Computed values

Cs2OsO2F4 (No. 12); SevenNet-l3i5 (machine-learned potential) (remark: without LO-TO splitting); highest-frequency Γ mode without LO–TO splitting: 894 cm⁻¹
NiSbO2 (C2221); r2SCAN (remark: without LO-TO splitting); highest-frequency Γ mode without LO–TO splitting: 574 cm⁻¹
NbCu2Al (No. 194); SevenNet-0 (machine-learned potential) (remark: without LO-TO splitting); highest-frequency Γ mode without LO–TO splitting: 341 cm⁻¹
MnCo2CuN (No. 123); r2SCAN (remark: without LO-TO splitting); highest-frequency Γ mode without LO–TO splitting: 710 cm⁻¹
Li4HgSb2 (No. 166); PBEsol (remark: without LO-TO splitting); highest-frequency Γ mode without LO–TO splitting: 351 cm⁻¹
Ta2NbWRu2 (No. 65), at 5 gigapascals; PBEsol (remark: without LO-TO splitting); highest-frequency Γ mode without LO–TO splitting: 250 cm⁻¹
LiIn2AlCl6 (Fm-3m); PBEsol (remark: without LO-TO splitting); highest-frequency Γ mode without LO–TO splitting: 357 cm⁻¹
MoCo (No. 123), +1% (001) biaxial strain; LDA (remark: without LO-TO splitting); highest-frequency Γ mode without LO–TO splitting: 237 cm⁻¹
InFeVBr6 (P312); SevenNet-l3i5 (machine-learned potential) (remark: not the ground state; without LO-TO splitting); highest-frequency Γ mode without LO–TO splitting: 225 cm⁻¹
silicon dioxide (No. 14), -0.8% (001) biaxial strain; PBEsol (remark: without LO-TO splitting); highest-frequency Γ mode without LO–TO splitting: 1183 cm⁻¹ [experiment: unstrained SiO2 (rutile (stishovite), P42/mnm): highest zone-centre phonon 967 cm⁻¹ (Raman scattering)]
CsAlTe2 (No. 5), lattice parameters set to CsGaTe2 values; r2SCAN (remark: without LO-TO splitting); highest-frequency Γ mode without LO–TO splitting: 364 cm⁻¹
gallium sesquisulfide (No. 60); PBEsol (remark: without LO-TO splitting); highest-frequency Γ mode without LO–TO splitting: 387 cm⁻¹ [experiment: Ga2S3 (Cc): highest zone-centre phonon 411 cm⁻¹ (powder, infrared spectroscopy)]
YGaCO (No. 166), -3% [1-100] uniaxial strain; PBEsol (remark: without LO-TO splitting); highest-frequency Γ mode without LO–TO splitting: 650 cm⁻¹
Hf2WPd (No. 123), +4.5% [110] uniaxial strain; PBEsol (remark: without LO-TO splitting); highest-frequency Γ mode without LO–TO splitting: 169 cm⁻¹
ZrTiSe4Br4 (No. 5), lattice parameters set to ZrTiS4Br4 values; MACE-MPA-0+D3(BJ) (machine-learned potential) (remark: without LO-TO splitting); highest-frequency Γ mode without LO–TO splitting: 299 cm⁻¹
SAt (No. 2); PET-MAD-S 1.6+D3(BJ) (machine-learned potential) (remark: without LO-TO splitting); highest-frequency Γ mode without LO–TO splitting: 447 cm⁻¹
vanadium diboride (No. 166); HSE06 (remark: without LO-TO splitting); highest-frequency Γ mode without LO–TO splitting: 1002 cm⁻¹
Zn5S3Te2 (No. 5), +1.5% [010] uniaxial strain; PBEsol (remark: without LO-TO splitting); highest-frequency Γ mode without LO–TO splitting: 311 cm⁻¹
Zn5S4Te (No. 156), -2% [1-100] uniaxial strain; Stillinger-Weber (force field) (remark: without LO-TO splitting); highest-frequency Γ mode without LO–TO splitting: 458 cm⁻¹
copper aluminum sulfide (No. 194), +2.4% [11-20] uniaxial strain; GAM (remark: without LO-TO splitting); highest-frequency Γ mode without LO–TO splitting: 458 cm⁻¹ [experiment: unstrained CuAlS2 (I-42d): highest zone-centre phonon 446 cm⁻¹ (single crystal, 300 K, Raman scattering)]
R-Nb2O5 (C2/m), +1% uniaxial strain along [010]; r2SCAN (remark: without LO-TO splitting); highest-frequency Γ mode without LO–TO splitting: 823 cm⁻¹ [experiment: unstrained Nb2O5 (N, C2/m): highest zone-centre phonon 995 cm⁻¹ (298 K)]
Al3N2P (No. 44), +0.8% (001) biaxial strain; PBEsol (remark: without LO-TO splitting); highest-frequency Γ mode without LO–TO splitting: 650 cm⁻¹
CdZn4Se4Te (No. 160), -1.6% (11-20) biaxial strain; r2SCAN (remark: without LO-TO splitting); highest-frequency Γ mode without LO–TO splitting: 239 cm⁻¹
Al5PAsSb3 (No. 160); r2SCAN (remark: without LO-TO splitting); highest-frequency Γ mode without LO–TO splitting: 428 cm⁻¹
Zn6PbS6Se (R3m), on the lattice of Zn6HgS6Se; PET-OMat-S (machine-learned potential) (remark: without LO-TO splitting); highest-frequency Γ mode without LO–TO splitting: 351 cm⁻¹
SrCa2O3 (No. 71); rigid-ion Morse (force field) (remark: without LO-TO splitting); highest-frequency Γ mode without LO–TO splitting: 604 cm⁻¹
TaNbO2Br4I2 (Cm); SevenNet-0+D3(BJ) (machine-learned potential) (remark: without LO-TO splitting); highest-frequency Γ mode without LO–TO splitting: 336 cm⁻¹
wurtzite SiGe (No. 186), under +1.2% shear between [11-20] and [0001]; PET-OMat-S (machine-learned potential) (remark: without LO-TO splitting); highest-frequency Γ mode without LO–TO splitting: 398 cm⁻¹ [experiment: Si0.5Ge0.5 (diamond-type random alloy, Fd-3m): highest zone-centre phonon 490 cm⁻¹ (film, 300 K, Raman scattering)]
Mg2AgZn2Hg (No. 12), biaxially strained by +2.25% in the (001) plane, cell otherwise fixed; PET-OMat-S (machine-learned potential) (remark: without LO-TO splitting); highest-frequency Γ mode without LO–TO splitting: 219 cm⁻¹
Zr2AgZn (P4/mmm); PBEsol (remark: without LO-TO splitting); highest-frequency Γ mode without LO–TO splitting: 189 cm⁻¹
In3Ga2P3As2 (No. 44), biaxially strained by +2% in the (001) plane, cell otherwise fixed; PBEsol (remark: without LO-TO splitting); highest-frequency Γ mode without LO–TO splitting: 321 cm⁻¹
LaCu2Si3 (No. 191); HSEsol (remark: without LO-TO splitting); highest-frequency Γ mode without LO–TO splitting: 357 cm⁻¹